{"compound": "dilithium oxide", "space_group": "Fm-3m, No. 225", "experimental value": "bulk modulus 90 GPa (anti-fluorite)", "method": "PET-MAD, Reuss's bound at 300 K, on a structure that the potential relaxed and DFT didn't", "bulk modulus [GPa]": 86}
{"compound": "chalcopyrite cadmium tin diarsenide", "method": "vdW-DF-cx", "bulk modulus [GPa]": 53}
{"compound": "manganomanganic oxide", "space_group": "I41/amd, No. 141", "experimental value": "bulk modulus 134 GPa (tetragonal spinel, powder, high-pressure XRD)", "method": "vdW-DF-cx, under hydrostatic pressure", "bulk modulus [GPa]": 128}
{"compound": "α-Mg3Bi2", "space_group": "P-3m1", "experimental value": "bulk modulus 38.4 GPa (resonant ultrasound spectroscopy)", "method": "r2SCAN+rVV10", "bulk modulus [GPa]": 42}
{"compound": "perovskite potassium trifluoronickelate", "space_group": "Pm-3m, No. 221", "experimental value": "bulk modulus 85.1 GPa (adiabatic)", "method": "LDA", "bulk modulus [GPa]": 102}
{"compound": "orthorhombic gadolinium orthoaluminate", "experimental value": "bulk modulus 191 GPa (orthorhombic perovskite, single crystal, single-crystal XRD)", "method": "BEEF-vdW", "bulk modulus [GPa]": 181}
{"compound": "elemental erbium", "space_group": "P63/mmc, No. 194", "experimental value": "bulk modulus 44.4 GPa (CRC handbook value)", "method": "MS2", "bulk modulus [GPa]": 47}
{"compound": "karrooite (magnesium dititanate)", "experimental value": "bulk modulus 158 GPa (karrooite (pseudobrookite type), disordered cations, K' fixed at 4, high-pressure X-ray diffraction)", "method": "revPBE+D3", "bulk modulus [GPa]": 165}
{"compound": "hcp zinc metal", "experimental value": "bulk modulus 69.6 GPa (polycrystal, 293 K)", "method": "revTPSS", "bulk modulus [GPa]": 94}
{"compound": "fluorite uranous oxide", "experimental value": "bulk modulus 212.7 GPa (single crystal, 298 K, from ultrasonic single-crystal constants)", "method": "RPBE", "bulk modulus [GPa]": 186}
{"compound": "gamma-CuI", "space_group": "F-43m", "experimental value": "bulk modulus 36.6 GPa (powder, high-pressure neutron diffraction)", "method": "optB88-vdW", "bulk modulus [GPa]": 41}
{"compound": "rocksalt lead monoselenide", "space_group": "Fm-3m, No. 225", "experimental value": "bulk modulus 47.9 GPa (rock salt, 298 K, high-pressure neutron powder diffraction)", "method": "PBEsol", "bulk modulus [GPa]": 54}
{"compound": "antifluorite Mg2Sn", "space_group": "Fm-3m", "experimental value": "bulk modulus 41.3 GPa (single crystal, from measured single-crystal elastic constants)", "method": "HSE06", "bulk modulus [GPa]": 46}
{"compound": "lanthanum hexaboride", "space_group": "Pm-3m, No. 221", "experimental value": "bulk modulus 173 GPa (CaB6 type)", "method": "r2SCANh", "bulk modulus [GPa]": 183}
{"compound": "AlB2-type TaB2", "space_group": "P6/mmm", "experimental value": "bulk modulus 336.3 GPa (AlB2-type hexagonal, powder, equation of state from high-pressure X-ray diffraction)", "method": "optB86b-vdW", "bulk modulus [GPa]": 308}
{"compound": "elemental rhodium", "experimental value": "bulk modulus 270.5 GPa (fcc)", "method": "revPBE", "bulk modulus [GPa]": 245}